Computed values

crystal	space group	system	functional	remark	result	measured
CoFe	P-6m2	-	DFT-PBEsol	-	Debye temperature from elastic constants 622.4 K	-
HfZr2TiO8	Amm2	at 4 GPa	DFT-PBE	-	maximum first-shell Zr–neighbour separation r$_{max}$ 2.071 Å; relative volume change -2.436 %	-
ordered Al$_{0.75}$Ga$_{0.25}$N	Pm$\bar{3}$m, no. 221	-	DFT (LDA)	-	calculated E$_{g}$ (direct) 1.756 eV	Al0.75Ga0.25N (alloy, wurtzite, P63mc): band gap 5.25 eV (film, 300 K, deep-UV photoluminescence)
LuAl$_{3}$O$_{6}$	R3, no. 146	ε$_{biax}$ = +1.5% in the (11$\bar{2}$0) plane	DFT-PBE	doubtful	harmonic average of the effective mass of holes over crystal directions 2.431 mₑ	-
Ni$_{2}$InSb	Immm, no. 71	under 4 GPa	RPBE	-	average DOS within approximately ±0.2 eV of the Fermi level 0.539 states/eV per atom; mean carrier speed at the Fermi energy 4.549 10⁵ m/s	-
pyrochlore Bi$_{2}$Sn$_{2}$O$_{7}$	-	uniaxial strain ∥ [001]: -2%	DFT-PBE	-	mean atomic volume 14.0 Å^3/atom	-
ordered In$_{0.5}$Ga$_{0.5}$P$_{0.75}$As$_{0.25}$	Pmm2, no. 25	+2% [100] uniaxial strain, lateral dimensions fixed	PET-OMAD-S (machine-learned potential)	-	strain energy per atom 3.389 meV per atom; uniaxial stress (+ tensile, − compressive) 2.290 GPa	-
LiBiTi$_{2}$O$_{6}$	P4/mmm, no. 123	-	DFT-PBE	doubtful	harmonic average of the effective mass of holes over crystal directions 1.513 mₑ	-
InN	F-43m	-	GFN1-xTB (tight binding)	-	mean atomic volume 17.4 Å^3/atom	InN (P63mc): volume 15.39 Å³/atom (diffraction)
ordered SnS$_{0.5}$Se$_{0.5}$	Pmn2$_{1}$, no. 31	under 4 GPa	rVV10	-	mean atomic volume 24.8 Å^3/atom	-
Nd2SbO2	I4/mmm	-1% biaxial strain in the (110) plane	DFT-PBE	-	magnetic moment 1.21 Bohr magnetons per atom	-
PdNiSi2	Pmn21	-	PET-MAD-S 1.6 (machine-learned potential)	-	mean atomic volume 13.4 Å^3/atom	-
ordered NbW$_{0.5}$Mo$_{0.5}$Se$_{4}$	Pmm2, no. 25	ε$_{biax}$ = +0.5% in the (010) plane	r2SCAN+D3(BJ)	-	average DOS within approximately ±0.4 eV of the Fermi level 0.478 states/eV per atom	-
Ni$_{3}$Cu$_{2}$Al$_{5}$	P4/mmm, no. 123	-	DFT-PBEsol	-	mean atomic volume 12.3 Å^3/atom	-
TaNbN2	Imm2	-	PET-OMAD-S (machine-learned potential)	-	incompressibility 304 GPa	-
CrNbCSi	R3m, no. 160	ε$_{biax}$ = -2.4% in the (0001) plane	DFT-PBEsol	-	relative change in the (0001) interplanar spacing 2.063 %	-
ordered CsCl$_{0.5}$Br$_{0.5}$	C2/m, no. 12	+1.6% biaxial strain parallel to (001), zero out-of-plane strain	DFT-PBE	doubtful	harmonic average of the effective mass of holes over crystal directions 2.610 mₑ	-
gamma-CuBr	F-43m	-	DFT-r2SCAN	-	mean atomic volume 22.6 Å^3/atom	volume 23.09 Å³/atom (diffraction)
Li2Cr3TeO8	R-3m	+1.5% biaxial strain in the (10-10) plane	DFT-PBEsol	-	maximum spin magnetic moment on a single atom 2.674 μ_B; strain energy per atom 3.404 meV per atom; direction-averaged in-plane stress σ$_{ip}$ (positive for tension) 3.614 GPa	-
MnCo4Ni3	P-4m2	+2% uniaxial strain along [001]	MEAM (force field)	-	mean atomic volume 11.2 Å^3/atom	-
Pb$_{2}$SnHfS$_{6}$	Amm2, no. 38	same cell size and shape as Pb$_{2}$SnTiS$_{6}$	DFT-PBE	doubtful	harmonic average of the effective mass of holes over crystal directions 1.639 mₑ	-
Li$_{2}$F	P$\bar{3}$m1, no. 164	uniaxial strain ∥ [11$\bar{2}$0]: -1.6%	PET-OMAD-S (machine-learned potential)	-	mean atomic volume 11.5 Å^3/atom	-
Ti$_{5}$SnP$_{6}$	C2/m, no. 12	-	SevenNet-0 (machine-learned potential)	-	mean atomic volume 16.4 Å^3/atom	-
BaSrSbCl	P4/mmm	on the lattice of BaSrAsCl	DFT-PBEsol	-	mean nearest-neighbor separation 3.154 Å; avg. NN distance at the Sb site (6 neighbors) 3.159 Å	-
W3Ag	Pm-3m	-	DFT-PBEsol	-	formation enthalpy 0.50 eV atom⁻¹	-
InPS4	I-4	+1.5% uniaxial strain along [001]	DFT-PBEsol	-	a 5.602 Å; c lattice constant 9.091 Å; calculated density 3.190 g/cm³; mean nearest-neighbor separation 2.128 Å; shortest center-to-vertex distance in the P coordination polyhedron 2.056 Å; maximum first-shell P–neighbour separation r$_{max}$ 2.056 Å	unstrained InPS4 (tetragonal, I-4): a = 5.59 Å, density 3.177 g/cm³ (calculated from X-ray cell)
Co$_{3}$Ni$_{5}$Si$_{8}$	Pm, no. 6	uniaxial strain ∥ [001]: +1%	SevenNet-l3i5 (machine-learned potential)	-	strain energy per atom 0.293 meV per atom; uniaxial stress (+ tensile, − compressive) 0.794 GPa	-
GaBAsSb	R3m	-	PBE+D3(BJ)	without LO-TO splitting	top zone-centre optical mode 607 cm^-1	-
SrRu$_{2}$As$_{2}$	I4/mmm, no. 139	-3% [100] uniaxial strain, lateral dimensions fixed	SevenNet-0 (machine-learned potential)	-	lowest optical-branch frequency at the BZ center (negative for an imaginary mode) 55.70 cm^-1	-
ordered Sn$_{0.125}$Si$_{0.375}$Ge$_{0.5}$	P$\bar{4}$m2, no. 115	-	DFT-PBE	-	mean atomic volume 23.7 Å^3/atom	-
ScYAl2N4	P2/m	on the lattice of ScInAl2N4	DFT-PBEsol	-	incompressibility 255 GPa	-
ordered Zr$_{0.25}$Ti$_{0.75}$O$_{2}$	P$\bar{4}$m2, no. 115	ε$_{biax}$ = -2.4% in the (110) plane	PET-OMAD-S (machine-learned potential)	-	strain energy per atom 8.683 meV per atom; direction-averaged in-plane stress σ$_{ip}$ (positive for tension) -4.883 GPa	-